Computed values

SnSe2 [I4/mmm] by DFT (LDA) (remark: without LO-TO splitting) => ω_max(Γ) 160 1/cm
MnCu2Ga [P4/mmm] by DFT (PBEsol) (remark: not the ground state; without LO-TO splitting) => ω_max(Γ) 272 1/cm
ScRhGa [P-6m2] by hybrid DFT (HSE06) (remark: without LO-TO splitting) => ω_max(Γ) 245 1/cm
In4AlPSb4 [I-4m2] by DFT (PBEsol) (remark: without LO-TO splitting) => ω_max(Γ) 312 1/cm
TaMoVCrC2 [P4mm], +2% axial strain along [110] at fixed cross-section by DFT (r2SCAN) (remark: without LO-TO splitting) => ω_max(Γ) 704 1/cm
Na2N3Br [P4/mbm] by DFT (PBEsol) (remark: without LO-TO splitting) => ω_max(Γ) 2225 1/cm
CaCu4In [F-43m] by DFT (PBEsol) (remark: without LO-TO splitting) => ω_max(Γ) 261 1/cm
SrAg2S2 [I41/amd], ε_[110] = +2%, uniaxial by DFT (r2SCAN) (remark: without LO-TO splitting) => ω_max(Γ) 340 1/cm
CaBiS2Br [C2/m], +2% biaxial strain in the (010) plane by DFT (PBEsol) (remark: without LO-TO splitting) => ω_max(Γ) 290 1/cm
monoclinic BaBiO3 [C2/m], +2% equibiaxial strain in (001) by DFT (r2SCAN) (remark: without LO-TO splitting) => ω_max(Γ) 496 1/cm [measured: unstrained BaBiO3 (breathing-distorted perovskite, C2/m): highest zone-centre phonon = 565 cm⁻¹ (Raman scattering)]
Mg3Pb3Se5Te [P3m1], on the lattice of Mg3Cd3Se5Te by DFT (PBEsol) (remark: without LO-TO splitting) => ω_max(Γ) 328 1/cm
MgCd3SeTe3 [Pmm2], ε_[010] = +1%, uniaxial by DFT (r2SCAN) (remark: without LO-TO splitting) => ω_max(Γ) 263 1/cm